Calculated properties

formula; symmetry; system; method; remark; theoretical band gap [eV]; experimental value
CrTi6C4Al; P-6m2; -0.5% biaxial strain in the (0001) plane; PBE; -; 0.0; -
monoclinic CaCdBr4; #10; under uniaxial strain of +1.5% in the [001] direction; HSE06@PBE; -; 4.1; -
hexagonal AgBiO2; #194; -; HSEsol; -; 1.6; -
B1 KF; -; biaxially strained by +3.6% in the (111) plane; GW (G₀W₀@PBEsol); -; 9.3; unstrained KF (rocksalt, Fm-3m): band gap = 10.7 eV
monoclinic ordered Zr0.25Ti0.75O2; #8; -; HSE06; -; 4.4; -
trigonal ordered In0.5Ga0.5Sb; #156; +3% [11-20]/[1-100] shear strain; PBE; -; 0.0; unstrained In0.5Ga0.5Sb (alloy, F-43m): band gap = 0.43 eV
trigonal Mg2GeO4; #164; biaxially strained by -1% in the (0001) plane; PBE; -; 3.4; Mg2GeO4 (spinel, Fd-3m): optical gap = 5.1 eV (film, spectroscopic ellipsometry)
monoclinic Ge4ScBi3Te10; #6; biaxially strained by -0.75% in the (001) plane; PBEsol; doubtful; 0.4; -
tetragonal BaTiO3; -; biaxially strained by -3.6% in the (001) plane; HSE03; -; 3.1; BaTiO3 (P4mm): band gap = 3.3 eV (n-type)
tetragonal ordered Hf0.75Zr0.25O2; #111; under uniaxial strain of -2% in the [001] direction; r2SCAN; -; 4.8; -
YTaBr7Cl; P1; +2.4% biaxial strain in the (100) plane; HSE06; -; 2.3; -
monoclinic Zr2Si2SO7; #8; -; PBE0@PBE; -; 5.2; -
trigonal ordered K0.5Na0.5Cl; #164; biaxially strained by +1.5% in the (0001) plane; LDA; -; 4.9; -
rhombohedral EuCO3; #160; -; PBE; -; 0.4; -
ZrNCl; -; freestanding sheet; r2SCAN; -; 2.2; -
In2GaAlSb4; Cm; -; HSE06; -; 0.5; -
HfCo2; Fd-3m; at 6 GPa; LDA; -; 0.0; -
tetragonal ScAu2; #139; -; AM05; -; 0.0; -
KBiTi2O6; Fm-3m; on the lattice of KBiZr2O6; PBE; -; 0.9; unstrained K0.5Bi0.5TiO3 (alloy, P4mm): optical gap = 3.01 eV (ceramic, direct-gap Tauc plot, UV-visible Tauc plot)
ZrTiO4; P-4m2; -; PBEsol; -; 2.3; ZrTiO4 (alloy, Pbcn): band gap = 3.65 eV (diffuse reflectance at room temperature)
monoclinic InGaAl2N4; #6; biaxially strained by -1% in the (001) plane; HSE06@PBE; -; 2.8; -
CrPSe4; -; freestanding sheet, biaxial strain ε_∥ = -2.4%; PBEsol; doubtful: the gap is so narrow that the bands may be crossed or inverted; 0.0; -
rhombohedral TlBiSeTe; #160; biaxially strained by -2% in the (0001) plane; PBEsol; doubtful: the gap is so narrow that the bands may be crossed or inverted; 0.1; -
orthorhombic SrPbZrTiO6; #25; under uniaxial strain of +3% in the [001] direction; PBE; -; 2.4; -
rhombohedral Cs2TeCl3I3; #160; -; PBE0@PBE; -; 3.2; -
C15 TiCo2; Fd-3m; -3% uniaxial strain along [001]; PBE; -; 0.0; -
orthorhombic CoNi2AgAl4; #47; -; PBEsol; -; 0.0; -
GeSe; -; freestanding sheet, biaxial strain ε_∥ = +1.5%; HSE06@PBE; -; 1.7; -
hexagonal ordered Ge0.5Sn0.5C; #187; -; GW (G₀W₀@PBEsol); -; 1.3; -
GaAl3O6; R-3; +3% uniaxial strain along [0001], other dimensions held; PBE0@PBE; -; 6.8; GaAl3O6 (alloy, R-3c): band gap = 7.88 eV (film, XPS energy-loss onset)
trigonal Bi3Te2Se; #164; -; r2SCAN+rVV10; -; 0.0; -
monoclinic Hf3Si4Ge7; #8; -; PBEsol; -; 0.0; -